{"compound": "SSeSn", "space_group": "R3m", "method": "r²SCAN", "calculated widest gap near the Fermi level [eV]": 0.922, "calculated gap between filled and empty levels [eV]": 0.922, "measured": "SSeSn (alloy, P-3m1): band gap = 1.59 eV (nanostructure, diffuse reflectance)"}
{"compound": "HfSe6Te2Zr3", "space_group": "P3m1", "system": "neutral Se(i), supercell size: 36 atoms", "method": "r2SCAN+D3(BJ)", "largest shift of a host atom [Å]": 0.575}
{"compound": "lithium magnesium cobalt fluoride (Li2MgCoF6)", "space_group": "R3", "system": "neutral V(F) (site 1 of 2), supercell size: 40 atoms", "method": "HSE", "net spin moment of the cell [μB]": 11, "largest spin moment on one atom [μB]": 2.731}
{"compound": "tantalum niobium tungsten sulfide (TaNb2WS8)", "space_group": "P-6m2", "system": "neutral V(Ta), 48-site supercell, all Δμ = 0 relative to the elemental phases", "method": "r2SCAN+D3(BJ)", "formation energy [eV]": 5.90}
{"compound": "ZrRuIn", "system": "(010) film, about 12 Å thick ({001} on the underlying tetragonal axes)", "method": "r²SCAN", "density of states within about 0.2 eV of the Fermi level [states/eV per atom]": 0.781}
{"compound": "Pd-Ga-Al compound PdGaAl", "space_group": "I4mm", "system": "(100) surface plane, thickness t = 8.3 Å", "method": "r²SCAN", "surface energy [J/m2]": 1.10}
{"compound": "strontium lanthanum copper arsenide (SrLaCu2As2)", "space_group": "P-3m1", "system": "Ta(Sr), sublattice concentration 1/4", "method": "HSE", "substitution energy [eV]": 4.92}
{"compound": "full-Heusler AlAu2Sc", "system": "Cd(Al), sublattice concentration 1/8", "method": "r2SCAN+rVV10", "density of states within about 0.4 eV of the Fermi level [states/eV per atom]": 0.411}
{"compound": "NiSb7Te6", "space_group": "C2/m", "system": "two solute atoms near each other", "method": "r²SCAN", "remark": "doubtful: it includes the strain energy of another functional's geometry", "interaction energy of the pair (negative for attraction) [eV]": -0.525}
{"compound": "CaCo3B2", "space_group": "P6/mmm", "system": "La substituting for Ca, 1 in 6", "method": "r2SCAN+SOC", "substitution energy [eV]": -0.10}
{"compound": "iron gallium boride (Fe2GaB2)", "space_group": "Cmmm", "method": "r²SCAN", "net magnetic moment [μB/atom]": 0.61}
{"compound": "Au-Cu-In compound Au9CuIn2", "space_group": "P4/mmm", "method": "HSE", "density of states within about 0.4 eV of the Fermi level [states/eV per atom]": 0.266}
{"compound": "Rh2Au3Zn4", "space_group": "P-3m1", "system": "(10-10) surface, 14.8 Å film", "method": "r²SCAN", "surface energy [J/m2]": 1.53}
{"compound": "MgIn4GaO8", "space_group": "R3m", "method": "HSE", "calculated band gap [eV]": 0.00}
{"compound": "strontium chromium manganese fluoride (SrCrMn2F8)", "space_group": "Cmmm", "system": "(100) surface plane, thickness t = 10.5 Å", "method": "HSE", "remark": "not the ground state", "surface energy [J/m2]": 0.37}
{"compound": "GeSeTe", "space_group": "P3m1", "system": "2D sheet, thickness of 3 layers", "method": "rMS-RPBEl", "calculated band gap [eV]": 0.00}
{"compound": "cobalt antimonide (Co2Sb3)", "space_group": "R-3c", "system": "(10-11) surface plane, thickness t = 7.9 Å", "method": "DFT-LDA", "work function [eV]": 4.81}
{"compound": "strontium lead telluride (SrPb2Te3)", "space_group": "P-3m1", "system": "(11-20) surface plane, thickness t = 11.5 Å", "method": "r2SCAN+rVV10", "remark": "doubtful: it includes the strain energy of another functional's geometry", "surface energy [J/m2]": 0.60}
{"compound": "Co-Ni-Al compound CoNi2Al2", "space_group": "R-3m", "system": "(10-11) surface plane, thickness t = 9.1 Å", "method": "MACE-MPA-0 (machine-learned potential)", "remark": "doubtful: the cells may differ in a second way, such as a distortion that only some of them made, so their differences needn't come from the stated change", "surface energy [J/m2]": 1.81}
{"compound": "strontium magnesium platinum silicide (SrMg2PtSi)", "space_group": "I4mm", "method": "r2SCAN+D3(BJ)", "calculated band gap [eV]": 0.00}
{"compound": "W-Pt compound WPt3", "space_group": "Pmmn", "system": "(100) surface plane, thickness t = 6.8 Å", "method": "MS-PBEl", "density of states within about 0.2 eV of the Fermi level [states/eV per atom]": 0.726}
{"compound": "Fe-Pt compound Fe4Pt5", "space_group": "I4/mmm", "method": "r²SCAN", "remark": "doubtful: the cell's symmetry or starting geometry may have kept it from a lower structure", "formation energy [eV/atom]": -0.25}
{"compound": "Cd3Mg3SSe5", "space_group": "Cm", "method": "r²SCAN", "formation energy [eV/atom]": -1.13}
{"compound": "indium aluminum antimonide (InAl5Sb6)", "space_group": "P3m1", "system": "Pb(In), sublattice concentration 1/4", "method": "HSE", "remark": "doubtful: it includes the strain energy of another functional's geometry", "substitution energy [eV]": 1.34}
{"compound": "TaW2", "space_group": "C2/m", "system": "(001) surface, 6.1 Å film", "method": "r²SCAN", "work function [eV]": 3.91}
{"compound": "Ir-Ga-Al compound Ir3Ga2Al", "space_group": "P4/mmm", "method": "r2SCAN+SOC", "calculated band gap [eV]": 0.00}
{"compound": "Ba2In2O5", "space_group": "C2/m", "method": "SCAN+rVV10", "remark": "doubtful: it includes the strain energy of another functional's geometry", "formation energy [eV/atom]": -2.34}
{"compound": "NpOSe", "space_group": "P4/nmm", "method": "PBEsol+SOC", "largest spin moment on one atom [μB]": 2.803, "largest orbital moment on one atom, in size [μB]": 2.423}
{"compound": "Ir-Co-Ga compound IrCoGa2", "space_group": "P4/mmm", "method": "GGA-PBEsol", "density of states within about 0.4 eV of the Fermi level [states/eV per atom]": 0.431, "spin polarisation near the Fermi level [%]": 4.93, "largest spin moment on one atom [μB]": 0.284}
{"compound": "aluminum indium oxide (Al3InO4)", "space_group": "Amm2", "method": "rSCAN", "hole mass (harmonic mean over directions) [m_e]": 0.977}
{"compound": "Y-Cu-Zn compound Y3Cu2Zn4", "system": "(001) thin film, ≈8-Å-thick layer, indices in the ordered crystal's lattice basis", "method": "HSE", "calculated band gap [eV]": 0.00}
{"compound": "β-ferrous sulfate", "system": "Ga(Fe), sublattice concentration 1/8", "method": "r2SCAN+rVV10", "calculated widest gap near the Fermi level [eV]": 1.004, "calculated gap between filled and empty levels [eV]": 0.000}